Simulation summary

crystal & space group & case & method & remark & result & experimental value \\
\hline
monoclinic hafnium trisulfide & #11 & - & r2SCAN+D3(BJ) & - & calculated lowest direct band-gap energy E$_{dir}$ 1.510 eV & HfS3 (monoclinic ZrSe3-type, P21/m): smallest direct gap = 2.3 eV (nanostructure, UV-vis-NIR absorption) \\
rhombohedral KScTe$_2$ (potassium scandium telluride) & #166 & - & r2SCAN & - & atomic volume 32.6 Å³/atom & - \\
fluorite calcium fluoride & - & - & rSCAN & - & atomic volume 13.3 Å³/atom & volume = 13.59 Å³/atom (298 K, diffraction) \\
MnCo2Al & Fm-3m & -0.8% biaxial strain in the (001) plane & HSE12s & doubtful & lowest zone-centre optic mode frequency (negative when imaginary) 174.5 cm-1 & - \\
triclinic C$_5$H$_3$ClN$_2$O$_2$ & #1 & 2 GPa & HSE06+D3(BJ) & - & calculated lowest direct band-gap energy E$_{dir}$ 3.824 eV & - \\
trigonal NaLiHfF$_6$ (sodium lithium hafnium fluoride) & #149 & - & QSGW & - & calculated E$_g$ 13.56 eV & - \\
Pt8NiPd & P4/m & +1.6% biaxial strain in the (001) plane & r2SCAN & - & mean in-plane stress (negative in compression) 3.261 GPa & - \\
cubic Ba$_2$CrNbO$_6$ (barium chromium niobium oxide) & #225 & - & LAK & not the ground state & magnetic moment per atom 0.30 Bohr magnetons per atom & - \\
MoRuNi2 & I4/mmm & - & HSE06 & - & calculated E$_g$ 0.00 eV & - \\
Sr2Ag6AlGa3 & P-6m2 & - & LDA & doubtful & electronic DOS in a window of about ±0.4 eV centered on the Fermi energy 0.440 states/eV per atom & - \\
hexagonal Mg$_3$Y$_3$AuSi$_2$ (magnesium yttrium gold silicide) & #189 & - & PET-OMat-S (machine-learned potential) & - & lowest zone-centre optic mode frequency (negative when imaginary) 94.33 cm-1 & - \\
monoclinic Ba$_2$SrZnS$_4$ (barium strontium zinc sulfide) & #10 & - & r2SCAN & - & m$_e$* 0.26 m0 & - \\
orthorhombic ordered BeCdSe$_{0.5}$Te$_{1.5}$ & #38 & - & PBEsol & - & atomic volume 26.2 Å³/atom & - \\
orthorhombic RbBa$_2$TaO$_5$ (rubidium barium tantalum oxide) & #71 & (010)-plane biaxial strain: -0.8% & r2SCAN & without LO-TO splitting & highest phonon wavenumber at q = 0 (without LO–TO splitting) 686 cm-1 & - \\
hexagonal CuRhO$_2$ (copper rhodium oxide) & #194 & - & r2SCAN & - & calculated lowest direct band-gap energy E$_{dir}$ 1.440 eV & - \\
WGe2 & I4/mmm & +0.75% uniaxial strain along [100] & PET-OMAD-S (machine-learned potential) & - & energy relative to the unstrained structure 0.777 meV per atom; σ (uniaxial, tension positive) 2.164 GPa & - \\
LaZn4Ag2 & I4/mmm & - & LDA+SOC & - & electronic DOS in a window of about ±0.2 eV centered on the Fermi energy 0.291 states/eV per atom & - \\
tetragonal SnSi$_6$C & #111 & (001)-plane biaxial strain: -2.4% & HSEsol & - & calculated E$_g$ 0.00 eV & - \\
orthorhombic Ti$_6$Mn$_3$TlIn$_2$ intermetallic & #65 & - & MACE-MPA-0 (machine-learned potential) & doubtful: it relaxed to a cell whose proportions differ from the given one's by over 8% & E$_f$ -0.19 eV per atom & - \\
hcp cadmium metal & - & 6 GPa & PET-OMat-S (machine-learned potential) & without LO-TO splitting & highest phonon wavenumber at q = 0 (without LO–TO splitting) 164 cm-1 & - \\
fluorite-type PtGa$_2$ & #225 & +2% strain along the [001] axis, no transverse cell relaxation & HSE06 & - & electronic DOS in a window of about ±0.2 eV centered on the Fermi energy 0.324 states/eV per atom; avg. Fermi velocity v$_F$ 12.54 10⁵ m/s; energy relative to the unstrained structure 3.476 meV per atom; σ (uniaxial, tension positive) 2.956 GPa & - \\
rhombohedral Pb$_3$Si$_5$Ge$_8$ & #160 & in the Sn$_3$Si$_5$Ge$_8$ lattice & r2SCAN+rVV10 & - & electronic DOS in a window of about ±0.4 eV centered on the Fermi energy 0.130 states/eV per atom & - \\
hexagonal HfZnIn intermetallic & #194 & - & r2SCAN+SOC & - & atomic volume 18.9 Å³/atom & - \\
tetragonal AuReO$_4$ (gold rhenium oxide) & #82 & - & PBEsol & - & density 6.266 g/cm^3; average distance from each atom to its closest neighbor 1.838 angstrom; cell length a 4.692 angstrom; c-axis length 10.77 angstrom; avg. NN distance at the Au site (4 neighbors) 2.230 angstrom & - \\
rhombohedral ordered AlP$_{0.25}$As$_{0.5}$Sb$_{0.25}$ & #160 & - & r2SCAN & - & calculated lowest direct band-gap energy E$_{dir}$ 1.108 eV & - \\
hexagonal NbRuPd intermetallic & #194 & - & PBEsol & - & bulk resistivity at room temperature 31.3 μΩ-cm & - \\
rhombohedral LaAgGa$_2$ intermetallic & #166 & - & HSE12s & - & calculated E$_g$ 0.00 eV & - \\
CH5NO2 & Pc & at 4 GPa & BEEF-vdW & - & lowest zone-centre optic mode frequency (negative when imaginary) 50.28 cm-1 & - \\
trigonal Ru$_3$Rh$_2$Ag intermetallic & #156 & - & r2SCAN & - & electronic DOS in a window of about ±0.2 eV centered on the Fermi energy 1.054 states/eV per atom; intraband plasma frequency ω$_p$ (isotropic average) 6.919 eV; intraband plasma energy for polarisation parallel to the basal plane 7.755 eV; bare c-axis plasma frequency ω$_p$,c 4.833 eV; direction-averaged ρλ 5.640 10⁻¹⁶ Ω m²; ρλ perpendicular to the c-axis 4.388 10⁻¹⁶ Ω m² & - \\
orthorhombic YNi$_3$Zn$_2$ intermetallic & #65 & - & r2SCAN & - & E$_f$ -0.39 eV per atom & - \\
orthorhombic HgSnBiAs (mercury tin bismuth arsenide) & #24 & - & PBEsol & - & electronic DOS in a window of about ±0.2 eV centered on the Fermi energy 0.153 states/eV per atom & - \\
GaBNAs & P-6m2 & - & MACE-MPA-0+D3(BJ) (machine-learned potential) & doubtful: it relaxed to a cell whose proportions differ from the given one's by over 8%; without LO-TO splitting & highest phonon wavenumber at q = 0 (without LO–TO splitting) 616 cm-1 & - \\